{"formula": "Fe5Co3", "sg": "I4/mmm", "case": "(100) surface, 4.0 Å film", "xc": "r2SCAN meta-GGA", "magnetic moment [μB/atom]": 2.49}
{"formula": "Ga2IrRuSr", "sg": "No. 119", "xc": "PET-OMat-S (machine-learned potential)", "volume [Å³/atom]": 19.7}
{"formula": "zircon-type holmium chromate", "xc": "GGA-PBEsol", "remark": "doubtful", "volume [Å³/atom]": 13.0, "observed": "volume 13.21 Å³/atom (diffraction)"}
{"formula": "Mo4VTi7Zr4", "sg": "No. 12", "case": "distant dopant pair", "xc": "GGA-PBEsol", "remark": "doubtful: the cells may differ in a second way, such as a distortion that only some of them made, so their differences needn't come from the stated change", "density of states within about 0.4 eV of the Fermi level [states/eV per atom]": 1.341, "interaction energy of the pair (negative for attraction) [eV]": -0.060}